Calculated properties

wurtzite magnesium sulphide (P6$_{3}$mc), started as wurtzite | PET-OMAD-S (machine-learned potential) | volume: 23 Å³ per atom [expt.: MgS (Fm-3m): volume = 17.61 Å³/atom (diffraction)]
CuGe$_{3}$Sr (I4mm) | r2SCAN meta-GGA | volume: 20 Å³ per atom
As$_{3}$Ga$_{2}$In$_{2}$Sb (R3m) | vdW-DF-C09 | volume: 28 Å³ per atom
barium disilicide (P6/mmm), -2% biaxial strain in the (11-20) plane | MS-B86bl | volume: 24 Å³ per atom [expt.: unstrained BaSi2 (P6/mmm): volume = 26.87 Å³/atom (diffraction)]
indium monoxide (I4/mmm) | PET-OMat-S (machine-learned potential) | volume: 19 Å³ per atom
CaPdCu (Imma) | optB88-vdW | volume: 18 Å³ per atom
KLaTe$_{2}$ (R$\bar{3}$m) | SCAN+rVV10 | volume: 39 Å³ per atom [expt.: volume = 38.36 Å³/atom (diffraction)]
Ca$_{6}$SeTe$_{5}$ (C2/m) | r2SCAN meta-GGA | volume: 31 Å³ per atom
CNb$_{2}$Sb MAX phase | BLYP | volume: 17 Å³ per atom
Zr3PtAl3Si2 (P-62m) | PET-OMat-S (machine-learned potential) | volume: 17 Å³ per atom
gamma-cuprous bromide (F$\bar{4}$3m) | DFT-LDA | volume: 21 Å³ per atom [expt.: volume = 23.09 Å³/atom (diffraction)]
ceria (cerium dioxide) (Fm$\bar{3}$m) | HSE06 hybrid DFT | volume: 13 Å³ per atom [expt.: volume = 13.18 Å³/atom (298 K, diffraction)]
HfMgN$_{2}$ (R$\bar{3}$m), -1.5% uniaxial strain along [0001] | GGA-PBEsol | volume: 11 Å³ per atom
CuAu-type MnRh | MACE-MPA-0 (machine-learned potential) | volume: 14 Å³ per atom [expt.: volume = 13.75 Å³/atom (diffraction)]
PdRh (P3m1) | DFT-LDA | volume: 14 Å³ per atom
L11 CuNi | MACE-MPA-0 (machine-learned potential) | volume: 11 Å³ per atom